First-principles data

Formula  Symmetry  System  observed  Theory  Remark  Result
RuO2  P42/mnm  -0.5% uniaxial strain along [001]  unstrained RuO2 (rutile, P42/mnm): highest zone-centre phonon 716 cm⁻¹ (single crystal, B2g, highest of Raman-active modes only, Raman scattering)  GFN1-xTB (tight binding)  without LO-TO splitting  highest phonon wavenumber at q = 0 (without LO–TO splitting) 530 1/cm
CdSnO2  P4mm, No. 99  under an applied pressure of 4.5 GPa  -  HSE06@PBE  doubtful: the step to a band edge, which was taken from another method's bands, may not hold here  theoretical band gap 0.74 eV
1T-SnSe2  -  -2.25% [0001] uniaxial strain, lateral dimensions fixed  SnSe2 (P-3m1): band gap 1.0 eV (n-type)  GW (G₀W₀@PBE)  -  theoretical band gap 0.55 eV
Li2HfMoO6  R-3  -  -  TPSS  doubtful: it includes the strain energy of another functional's geometry  ΔHf -2.47 eV atom⁻¹
Sr3Hf2TaO9  P-3m1, No. 164  -  -  SevenNet-0 (machine-learned potential)  -  bulk modulus B0 159 GPa
W2Rh2C  R-3m, No. 166  (0001) plane strained biaxially by -1.5%  -  DFT-PBEsol  -  V/N 12.6 Å³ per atom
Fe3Co7  Amm2, No. 38  -  -  EAM (force field)  -  GH 50.88 GPa; modulus of elasticity (Hill average) 138.8 GPa
Ag6SiMoO8  R3, No. 146  (10-10) plane strained biaxially by +2.25%  -  DFT-PBE  -  total energy per atom referenced to zero strain 2.504 meV atom⁻¹; mean in-plane normal stress in the tension-positive convention 1.204 GPa
6H-ZnSe  P63mc, No. 186  uniaxially strained by -1.5% along [1-100]  unstrained ZnSe (zincblende, F-43m): hole mass 0.6 m_e  DFT (r2SCAN)  -  hole effective mass (harmonic mean over directions) 0.320 m₀
zincblende CoN  -  uniaxially strained by -1.2% along [111]  -  PET-OMAD-S (machine-learned potential)  -  V/N 9.2 Å³ per atom
Ti2Nb2CoRu3  Fmmm, No. 69  (100) plane strained biaxially by -2.25%  -  PET-OMat-S (machine-learned potential)  -  total energy per atom referenced to zero strain 11.92 meV atom⁻¹; mean in-plane normal stress in the tension-positive convention -5.226 GPa
Pb4C3Ge  P-4m2  at 6 GPa  -  DFT-PBEsol  -  V/N 20.0 Å³ per atom
WSeTe  P3m1, No. 156  under an applied pressure of 2 GPa  -  DFT (LDA)  -  electronic density of states at the Fermi level N(EF) 0.313 states/eV per atom; avg. Fermi velocity vF 3.616 10⁵ m/s
SrCaRu2O6  I-42m, No. 121  -  -  DFT (r2SCAN)  -  DOS near EF (about ±0.2 eV) 0.804 states/eV per atom
Ru  -  (10-10) plane strained biaxially by -2.4%  unstrained Ru (P63/mmc): volume 13.55 Å³/atom (diffraction)  DFT-PBE  -  V/N 13.3 Å³ per atom
Ta2NbN3  Imm2, No. 44  -  -  DFT-PBEsol  -  longest Nb–X distance (X = first-shell neighbor) 2.232 Å
K4AgAuBi2  C2/m, No. 12  (100) plane strained biaxially by +0.5%  -  DFT-PBEsol  -  effective mass of electrons 0.23 m₀
3R-MoSSe  -  -  -  GFN1-xTB (tight binding)  doubtful: it relaxed to a cell whose proportions differ from the given one's by over 8%  V/N 18.6 Å³ per atom
SnPtSe2S2  -  atomically thin sheet  -  DFT-PBEsol  -  E_vac − E_CBM 4.70 eV
Hf5Si4N  R-3m  -  -  MACE-MPA-0 (machine-learned potential)  -  V/N 17.3 Å³ per atom
B6N5Sb  P-62m, No. 189  -  -  GFN1-xTB (tight binding)  -  GH 67.17 GPa; modulus of elasticity (Hill average) 171.6 GPa; C11 697.6 GPa; C12 265.4 GPa; C13 6.18 GPa
Ni3Cu4  I4/mmm, No. 139  under an applied pressure of 4 GPa  -  DFT-PBEsol  -  magnetic moment 0.11 μB per atom
Bi4O4SeTe  C2/m, No. 12  -  -  MACE-MPA-0 (machine-learned potential)  -  GH 26.70 GPa; modulus of elasticity (Hill average) 72.56 GPa; Poisson's ratio (Voigt–Reuss–Hill average) 0.359; isotropic aggregate VP 3.616 km/s; polycrystalline transverse sound velocity 1.697 km/s; θD from the mean sound velocity 210.2 K
InGa3Te2Se2  P3m1, No. 156  uniaxially strained by +2% along [0001]  -  PBE+D3(BJ)  -  V/N 28.7 Å³ per atom
HfTiNb2Si4  Pm  -  -  DFT-PBEsol  -  ΔHf -0.76 eV atom⁻¹
Ba3SrTa2O9  P-3m1, No. 164  -  Ba3SrTa2O9 (P63/mmc): volume 16.34 Å³/atom (diffraction)  SevenNet-0 (machine-learned potential)  -  V/N 16.1 Å³ per atom
CaMnN2  P63/mmc, No. 194  (11-20) plane strained biaxially by +1%  -  DFT-PBE  -  out-of-plane strain ε⊥ for the (11-20) orientation -0.530 %
InTe  P-6m2, No. 187  -  InTe (tetragonal TlSe-type, I4/mcm): band gap 0.4 eV (77 K, scanning tunnelling spectroscopy)  PBE0@PBE  -  theoretical band gap 1.35 eV
SnSrTiZrO6  F-43m, No. 216  -  -  DFT-PBEsol  -  lowest optical phonon frequency at Γ (imaginary shown as negative) -160.1 1/cm; mean electronic dielectric constant ε∞ 6.922
GeBi3GaSe7  P3m1  -  -  rVV10  doubtful: the gap is so narrow that the bands may be crossed or inverted  theoretical band gap 0.06 eV
Ba2TiNbS6  P-3m1, No. 164  uniaxially strained by -2.4% along [1-100]  -  DFT-PBEsol  -  strain averaged over the two transverse directions 0.605 %
In2GaSb3  P3m1, No. 156  +3% (0001) biaxial strain, out-of-plane dimension fixed  -  DFT (LDA)  -  total energy per atom referenced to zero strain 19.42 meV atom⁻¹; mean in-plane normal stress in the tension-positive convention 3.021 GPa